First-principles data

| crystal | symmetry | case | functional | remark | result | experiment |
|---|---|---|---|---|---|---|
| Zn2SO | Cm | +3% shear strain between [001] and [100] | HSE06@PBE | - | computed E$_g$ (direct) 2.660 eV | - |
| InO$_3$Sc | No. 12 | - | WC | doubtful: it includes the strain energy of another functional's geometry | enthalpy of formation -2.56 eV/atom | - |
| CuW | No. 129 | - | LAK | - | near-Fermi-level density of states (DOS, window half-width ≈ 0.2 eV) 0.485 states/eV per atom; ⟨v$_F$⟩ 4.218 10⁵ m/s | - |
| CoCu$_3$Pt$_3$ | No. 44 | - | SevenNet-l3i5 (machine-learned potential) | - | average volume per atom 13.5 Å^3/atom | - |
| CoFe$_9$Pt$_2$ | No. 123 | - | GGA-PBEsol | - | near-Fermi-level density of states (DOS, window half-width ≈ 0.4 eV) 0.805 states/eV per atom; spin polarisation in the vicinity of the Fermi level -44.44 %; highest spin moment of any atom 2.815 Bohr magnetons | - |
| Na2CaOF2 | P4/mmm | -1% biaxial strain in the (001) plane | GGA-PBE | - | computed E$_g$ (direct) 2.224 eV | - |
| Ge$_4$SnTe$_5$ | No. 160 | - | GGA-PBEsol | - | average volume per atom 27.1 Å^3/atom | - |
| ZrSnSe3Te | - | sheet, on the lattice of ZrTiSe3Te | r²SCAN | doubtful | vacuum work function 4.98 eV | - |
| BiO$_4$Y | No. 141 | - | MACE-MPA-0 (machine-learned potential) | - | elastic modulus C$_{44}$ 34.40 GPa; Voigt-Reuss-Hill Poisson ratio ν$_{VRH}$ 0.362; polycrystalline longitudinal elastic wave velocity v$_l$ 4.718 km s⁻¹; isotropic aggregate V$_S$ 2.191 km s⁻¹; elastic-constant Debye temperature T$_D$ 290.2 K | - |
| wurtzite InN | P63mc | - | SevenNet-0+D3(BJ) (machine-learned potential) | - | Hill shear modulus 47.08 GPa; VRH Young's modulus 124.8 GPa; elastic modulus C$_{11}$ 191.4 GPa; elastic modulus C$_{12}$ 98.20 GPa; elastic modulus C$_{13}$ 76.66 GPa; elastic modulus C$_{33}$ 189.9 GPa | C12 = 104 GPa (wurtzite, 300 K); InN (P63mc): C11 = 225 GPa (film, grazing-incidence inelastic x-ray scattering), C13 = 108 GPa (film, grazing-incidence inelastic x-ray scattering), C33 = 265 GPa (film, grazing-incidence inelastic x-ray scattering) |
| Si$_4$TaTi$_3$ | No. 6 | - | PET-OMAD-S (machine-learned potential) | - | frequency of the lowest Γ-point optical mode (negative values denote imaginary frequencies) 137.5 1/cm | - |
| wurtzite AlN | P63mc | -1.5% uniaxial strain along [11-20] | GGA-PBE | - | average volume per atom 10.6 Å^3/atom | unstrained AlN (P63mc): volume = 10.43 Å³/atom (diffraction) |
| Nb$_2$S$_3$Se | No. 164 | P-3m1 configuration, 20% heteroatomic pairs | vdW-DF-C09 | doubtful: it includes the strain energy of another functional's geometry | ΔE relative to the P3m1 ordered structure (20% unlike pairs) 0.476 meV/atom | - |
| Sc2GaAlO6 | P-6m2 | +0.8% uniaxial strain along [0001] | GGA-PBEsol | - | average volume per atom 10.7 Å^3/atom | - |
| InLi$_2$Pb | No. 225 | - | GGA-PBE | - | computed band gap E$_g$ 0.00 eV | - |
| Si$_2$TiZr | No. 47 | - | GGA-PBEsol | - | average volume per atom 15.8 Å^3/atom | - |
| AsSbS3 | - | sheet | GGA-PBEsol | doubtful | ionization potential (IP) 5.67 eV | - |
| h-boron nitride | No. 194 | uniaxial [11-20] strain of -2% | r²SCAN | doubtful | hole effective mass (harmonic mean over directions) 0.992 mₑ | - |
| O$_6$Pb$_3$Te | No. 63 | - | PBE0@PBE | - | computed band gap E$_g$ 2.62 eV | - |
| L10-ordered GaMn | - | - | PET-OMat-S (machine-learned potential) | - | frequency of the lowest Γ-point optical mode (negative values denote imaginary frequencies) 185.4 1/cm | - |
| AlGa$_5$N$_2$P$_4$ | No. 8 | under uniaxial strain of -3% in the [010] direction, other dimensions fixed | HSE06@PBE | - | computed E$_g$ (direct) 0.971 eV | - |
| InGa2AlO6 | R3 | +1% uniaxial strain along [1-100] | r²SCAN | - | average volume per atom 10.2 Å^3/atom | - |
| Al$_2$Ga$_3$InN$_6$ | No. 115 | biaxial ε$_∥$ = -1.5%, (110) plane | GGA-PBE | - | strain perpendicular to the (110) plane 1.553 % | - |
| VSnSe3S | - | sheet, +0.8% biaxial strain in its plane | RPBE | - | near-Fermi-level density of states (DOS, window half-width ≈ 0.2 eV) 0.430 states/eV per atom; spin polarisation in the vicinity of the Fermi level 54.81 %; highest spin moment of any atom 0.952 Bohr magnetons | - |
| Al$_2$GaIn$_3$N$_6$ | No. 156 | biaxial ε$_∥$ = +2.4%, (11-20) plane | HSE06@PBE | - | computed E$_g$ (direct) 1.317 eV | - |
| CoFeSi$_4$ | No. 166 | at a pressure of 5 GPa | GGA-PBEsol | - | average volume per atom 12.4 Å^3/atom | - |
| NbSTe | No. 164 | P3m1 configuration, 25% heteroatomic pairs | PET-MAD-S 1.6 (machine-learned potential) | doubtful: it includes the strain energy of another functional's geometry | ΔE relative to the P-6m2 ordered structure (30% unlike pairs) -19.05 meV/atom | - |
| Pb8S2Se3Te3 | Pmm2 | - | GFN1-xTB (tight binding) | without LO-TO splitting | highest Γ-point phonon frequency 260 1/cm | - |
| Pt$_4$Sn$_3$Zn$_3$ | No. 10 | - | GGA-PBE | - | enthalpy of formation -0.42 eV/atom | - |
| FeMnNiPt | No. 25 | - | MACE-MPA-0 (machine-learned potential) | - | average volume per atom 13.2 Å^3/atom | - |
| La$_2$NiO$_4$ | No. 69 | applied [001]–[110] shear of +4.5% | r²SCAN | doubtful: the cell's symmetry or starting geometry may have kept it from a lower structure | maximum first-shell bond length around lanthanum 2.839 Å | - |
| C2GeSi | C2/m | at 6 GPa | GGA-PBE | - | average volume per atom 10.9 Å^3/atom | - |